{"formula": "ThRuSe3", "sg": "Pnma", "xc": "r2SCAN+rVV10", "rigidity modulus [GPa]": 46.5, "Young's modulus (Y) [GPa]": 121}
{"formula": "NiFeCl4", "sg": "Imma", "xc": "r2SCAN+rVV10", "cell volume per atom [A^3/atom]": 20.4}
{"formula": "Rb2MgPb4", "sg": "Cmc21", "xc": "DFT-PBE", "ρ [g/cm3]": 5.48, "signed distance to the hull of all other phases (positive above) [meV/atom]": 20, "cohesive energy per atom [eV atom⁻¹]": 2.26}
{"formula": "Cr3FeO6", "sg": "R3", "xc": "DFT-r2SCAN", "ρ [g/cm3]": 5.24, "signed distance to the hull of all other phases (positive above) [meV/atom]": 15, "cohesive energy per atom [eV atom⁻¹]": 5.45}
{"formula": "BaNa2S2", "sg": "P-3m1", "xc": "DFT-r2SCAN", "total magnetic moment per atom [μB per atom]": 0.00}
{"formula": "La2MoO6", "sg": "I41/acd", "xc": "DFT-r2SCAN", "cell volume per atom [A^3/atom]": 15.0, "experimental value": "La2MoO6 (I-42m): volume 14.85 Å³/atom (diffraction)"}
{"formula": "CuHf2Sb3", "sg": "P-4m2", "xc": "DFT-r2SCAN", "cell volume per atom [A^3/atom]": 21.7, "experimental value": "volume 22.03 Å³/atom (diffraction)"}
{"formula": "FeTlO3", "sg": "Pnma", "xc": "r2SCAN+U", "total magnetic moment per atom [μB per atom]": 0.00}
{"formula": "Sr2CrZrO6", "sg": "Fm-3m", "xc": "r2SCAN+U", "largest atomic magnetic moment [Bohr magnetons]": 1.64, "saturation magnetic polarisation Js [T]": 0.00, "energy of the lowest non-ferromagnetic order relative to the ferromagnetic state [meV per magnetic atom]": -21}
{"formula": "VF3", "sg": "Pnma", "xc": "r2SCAN+U+rVV10", "cell volume per atom [A^3/atom]": 12.4, "experimental value": "VF3 (R-3c): volume 12.95 Å³/atom (diffraction)"}
{"formula": "MnNaSi2O6", "sg": "C2/c", "xc": "r2SCAN+U+rVV10", "computed Eg [eV]": 1.37}
{"formula": "Cs3AlF6 (cesium hexafluoroaluminate)", "sg": "R-3", "xc": "DFT-r2SCAN", "ΔHf [eV atom⁻¹]": -3.41}
{"formula": "Zn2Sr2Sb3As", "sg": "I4mm", "xc": "r2SCAN+rVV10", "ρ [g/cm3]": 5.92, "cohesive energy per atom [eV atom⁻¹]": 3.06, "DOS at the Fermi level [per eV per atom]": 0.105}
{"formula": "FeIBrF", "sg": "P4_2mc", "xc": "r2SCAN+rVV10", "ΔHf [eV atom⁻¹]": -1.17}
{"formula": "Cd3LiCsO4", "sg": "Cm", "xc": "DFT-r2SCAN", "ρ [g/cm3]": 6.24, "signed distance to the hull of all other phases (positive above) [meV/atom]": 33, "cohesive energy per atom [eV atom⁻¹]": 3.22}
{"formula": "Nb2CAs MAX phase", "sg": "P6_3/mmc", "xc": "DFT-r2SCAN", "bulk elastic modulus [GPa]": 216, "experimental value": "bulk modulus 224 GPa (MAX phase)"}